Crystal & Symmetry & System & Functional & Remark & Result & lab value \\
\hline
ScZr3N4 & Pm-3m & neutral N vacancy, N-rich & r²SCAN & - & formation energy 3.7 eV & - \\
InNaSe₂ & R-3m & - & r2SCAN+rVV10 & - & volume 24 Å³/atom & volume = 23.79 Å³/atom (diffraction) \\
Y12RuTa3O28 & P2 & - & r²SCAN & - & bulk modulus 148 GPa & - \\
(201)-oriented Pt₆MgU surface & P4/mmm & - & RPBE & - & adsorption energy of H by RPBE -0.43 eV; adsorption energy of S by RPBE -1.55 eV; adsorption energy of H less that of S by RPBE 1.12 eV & - \\
(112)-oriented CaNaSbO₄ surface & Pnma & - & r²SCAN & - & surface energy 1.0 J/m2 & - \\
LiBiS2 & Cmme & - & r2SCAN+rVV10 & - & net magnetic moment 0.0 μB/atom & - \\
PbBi2O4 & C2 & - & vdW-DF-cx & - & volume 17 Å³/atom & - \\
AcNaN₂H₂ & C2/m & - & PBE0 & - & calculated band gap 3.6 eV & - \\
(10-11)-oriented MoTi₂CaN₄ surface & P6₃/mmc & - & r²SCAN & perhaps lowered by a distortion & surface energy 1.3 J/m2 & - \\
Hf2N2Te & P63/mmc & - & r²SCAN & - & shear modulus 69 GPa; Young's modulus 179 GPa & - \\
NiGaSi & F-43m & - & r²SCAN & - & shear modulus 54 GPa; Young's modulus 144 GPa & - \\
La₂O₂Te & I4/mmm & - & r²SCAN & - & electronic permittivity by r2SCAN 6.18 & - \\
Lu₂P₃N₇ & P-42₁m & - & HSEsol & - & volume 11 Å³/atom & - \\
SrLiP & P4/nmm & - & HSE & - & net magnetic moment 0.0 μB/atom & - \\
Ca7CuZn8O16 & P21 & - & r2SCANh & - & volume 12 Å³/atom & - \\
Pd₂Zr₃Li & Fd-3m & - & a learned potential, on a structure that the potential relaxed and DFT didn't & - & volume by a learned potential, on a structure that it relaxed and DFT didn't 18.01 Å³ per atom; formation energy by a learned potential, on a structure that it relaxed and DFT didn't -0.376 eV per atom; energy above rivals by a learned potential, on a structure that it relaxed and DFT didn't 110 meV per atom & - \\